First-principles data

Formula	Symmetry	Case	Method	Remark	Result	observed
AuAg12In3	Pmmm	-	PET-OMAD-S (machine-learned potential)	-	bulk modulus B 103 GPa	-
AgAlCuPt	Pmmm	+2.4% [001] uniaxial strain	DFT-PBE	-	theoretical E_g 0.00 eV	-
As2CoMnNa2	P-4m2	+1.6% biaxial strain parallel to (110)	DFT-PBEsol	doubtful	electronic DOS in a window of about ±0.2 eV centered on the Fermi energy 0.655 states/eV per atom; spin polarisation in the vicinity of the Fermi level 3.37 %; maximum local spin moment 2.451 μ_B; strain energy per atom 2.640 meV atom⁻¹; half-trace of the in-plane stress tensor (compression negative) 1.498 GPa	-
Mn4N	Pm-3m	+2.4% biaxial strain parallel to (111)	DFT (r2SCAN)	-	DOS at E_F 0.760 states/eV per atom; spin polarisation in the vicinity of the Fermi level 28.30 %; maximum local spin moment 3.553 μ_B	unstrained Mn4N (Pm-3m): ordered moment = 3.7 μB (for Mn, 300 K, corner Mn site, neutron diffraction)
Mg5O6Zn	C2/m	+4.5% shear deformation between [001] and [010]	HSE06@PBE	-	theoretical E_g 5.47 eV	-
Al4AsP3	P-43m	-	DFT-PBE	-	conduction-band effective mass 0.30 m_0	-
BiSbSe2Te	R3m	-	SevenNet-l3i5+D3(BJ) (machine-learned potential)	without LO-TO splitting	highest-frequency Γ mode without LO–TO splitting 180 cm⁻¹	highest zone-centre phonon = 186.6 cm⁻¹ (5 K, polarised Raman scattering)
orthorhombic S2Si	-	under an applied pressure of 2 GPa	PBE+D3(BJ)	-	mean atomic volume 21.3 Å³ per atom	S2Si (Ibam) at ambient pressure: volume = 24.65 Å³/atom (diffraction)
Bi2S3	Pnma	+1% [010] uniaxial strain	hybrid DFT (HSE06)	-	theoretical E_g^dir 1.842 eV	Bi2S3 (Pnma): smallest direct gap = 1.7 eV (electrodeposited film)
BiO3Ti	R3m	-	MACE-MPA-0 (machine-learned potential)	-	lowest zone-center optical phonon frequency (negative if imaginary) 98.11 cm⁻¹	-
InS	-	sheet	HSE06@PBE	-	ionization potential (IP) 6.91 eV	-
BiVO4	P-4m2	at 10 GPa	DFT-PBE	doubtful	c-axis lattice parameter 5.803 angstrom	-
Nb2Ru3Ta	P4/mmm	-	PET-OMAD-S (machine-learned potential)	-	C44 56.49 GPa; Poisson's ratio (Voigt–Reuss–Hill average) 0.383; longitudinal sound speed in the polycrystalline material 5.176 km/s; S-wave velocity of the polycrystalline material 2.253 km/s; Debye temperature derived from elastic moduli 303.9 K	-
cohenite (CFe3)	-	-	DFT-PBEsol	-	mean atomic volume 9.0 Å³ per atom	volume = 9.69 Å³/atom (280 K, diffraction)
Ca2AuN	Fm-3m	-	DFT (r2SCAN)	-	E_form -0.35 eV per atom	-
BaCaO6Zr2	Pmm2	-	DFT-PBE	-	lowest zone-center optical phonon frequency (negative if imaginary) 82.80 cm⁻¹; ⟨ε_∞⟩ 4.573; n_∞ (orientational average) 2.138	-